Computed values

At the r2SCAN level, ZrAl2B6 [R-3m] shows a K0 of 201 GPa.

According to LDA, ordered Hf0.5Ti0.5S2 [Imma] (remark: doubtful: the cell and its end members may not have kept one structure) has an alloy formation enthalpy from the Fd-3m parent compounds TiS2 and HfS2 of 12.92 meV/atom.

According to SevenNet-0 (machine-learned potential), ordered Ga0.75Al0.25P0.5Sb0.5 [Cmm2] has a cell volume per atom of 24.8 Å3/atom.

When TaIr3 (Pm-3m) is measured, the volume is 14.67 Å³/atom (diffraction). At the r2SCAN+SOC level, Cu3Au-type TaIr3 shows a cell volume per atom of 14.8 Å3/atom.

According to PBEsol, chalcopyrite zinc tin diarsenide (-2.4% axial strain along [001] at fixed cross-section) has a lowest optical-branch frequency at the BZ center (negative for an imaginary mode) of 55.41 cm⁻¹.

Experiment gives Cu3N (Pm-3m) a smallest direct gap of 1.9 eV (direct Tauc gap, N-rich film sputtered in N2+Ar at 5.0 Pa, surface oxidised, transmission). According to HSE06, anti-ReO3 tricopper nitride ((110) biaxial strain, ε = +0.8%) has a calculated min. direct gap of 1.699 eV, a strain energy of 0.898 meV/atom and an average in-plane stress (tensile positive) of 1.286 GPa.

At the PBEsol level, BeAg2SnS4 [I-4] (remark: doubtful) shows a static k value of 11.1.

At the PBEsol level, BaZnAg2Ga [I4mm] shows a ΔHf of -0.24 eV atom⁻¹.